DFT results

According to r2SCAN, KPt2Be2 [I4/mmm, no. 139] has a formation energy of -0.43 eV per atom.

According to r2SCAN, Nb3Pd [Cmmm, no. 65] has a formation energy of -0.17 eV per atom.

According to r2SCAN, PbBiO4 [P312] has a formation energy of -0.94 eV per atom.

According to HSE06, Y4MnFe3O12 [P21/c, no. 14] has a formation energy of -2.77 eV per atom.

According to r2SCAN, URhSn [P-62m] has a formation energy of -0.65 eV per atom.

At the PBE level, Li6BN3 [R-3c, no. 167] shows a formation energy of -0.59 eV per atom.

According to r²SCAN+rVV10, Pd2S3Cl [C2/m, no. 12] has a formation energy of -0.42 eV per atom.

At the r²SCAN+U level, LiMn2O4 (lithium manganese oxide) [Pm, no. 6] shows a formation energy of -2.03 eV per atom. Experiment gives LiMn2O4 (Fd-3m) a formation enthalpy of -1381 kJ/mol (298 K).

At the r2SCAN level, Ba4U2Sb3S3 [P-6m2, no. 187] shows a formation energy of -1.62 eV per atom.

At the r²SCAN+rVV10 level, β-silver iodide [P63mc, no. 186] shows a formation energy of -0.25 eV per atom. In experiments on it, the formation enthalpy is -14.9 kcal/mol (hexagonal).

At the r²SCAN+rVV10 level, BaPd2P2 [P4/mmm, no. 123] shows a formation energy of -0.90 eV per atom.

According to r2SCAN, Na5Fe6Ge2As4 [Cm, no. 8] has a formation energy of -0.23 eV per atom.

At the r2SCAN level, Zr5Nb2O12 [Imm2, no. 44] shows a formation energy of -3.28 eV per atom.

According to r²SCAN+rVV10, Mg3SbAs [R3m, no. 160] has a formation energy of -0.61 eV per atom.

According to PBE, Cs3GdI6 [R-3m] has a formation energy of -1.53 eV per atom.

At the r²SCAN+rVV10 level, V3O6(AsO4) [P-4m2, no. 115] shows a formation energy of -2.18 eV per atom.

According to r2SCAN, Rb2NaIrO6 [Fm-3m] has a formation energy of -1.13 eV per atom.

At the r2SCAN level, Ba2LaNbO6 [Fm-3m, no. 225] shows a formation energy of -3.27 eV per atom.

At the PBEsol level, Cr3IrN [P-4m2, no. 115] shows a formation energy of -0.39 eV per atom.

At the PBE level, Sc2W3C5 [P63/mmc] shows a formation energy of -0.34 eV per atom.

At the r2SCAN level, RbPt3B2 [P6/mmm, no. 191] shows a formation energy of -0.22 eV per atom.

According to r2SCAN, CaEu2F6 [P-62m] has a formation energy of -4.12 eV per atom.

At the rev-vdW-DF2 level, SnH4 [I4/mmm] shows a formation energy of 0.42 eV per atom.

According to r2SCAN, Hf6Ta4Co7 [I4/mmm, no. 139] has a formation energy of -0.30 eV per atom.